DFT results

Sr3PbCu2O6 (space group C2); MACE-MPA-0 (machine-learned potential); volume 15 Å³/atom
Ga6P5As (space group P31m); PET-MAD-S 1.6+D3(BJ) (machine-learned potential); volume 20 Å³/atom
ZrVMoGa₄ (space group I-4m2); DFT (PBEsol); volume 15 Å³/atom
Pd2SiGeSe6 (space group Cm); rev-vdW-DF2; volume 24 Å³/atom
ZrScPd₁₆ (space group C2/m); PET-MAD-S 1.6 (machine-learned potential); volume 15 Å³/atom
Cd₃HgMg₄S₂Se₆ (space group Cm); PET-OMAD-S (machine-learned potential); volume 26 Å³/atom
Mg₃BN₃ (space group P6₃/m); r²SCAN+D4; volume 10 Å³/atom; vs observed: Mg3BN3 (P63/mmc): volume = 12.46 Å³/atom (diffraction)
Li₈SrCaBi₄ (space group P2/m); DFT-LDA; volume 22 Å³/atom
LaBiO₃ (space group P2₁/c); DFT (PBEsol); volume 17 Å³/atom
CeRuSn (space group C2/m); r2SCAN meta-GGA; volume 23 Å³/atom
TiIrZn₂ (space group F-43m); r²SCAN+SOC; volume 14 Å³/atom
SrAuAg2 (space group R3m); DFT (PBEsol); volume 24 Å³/atom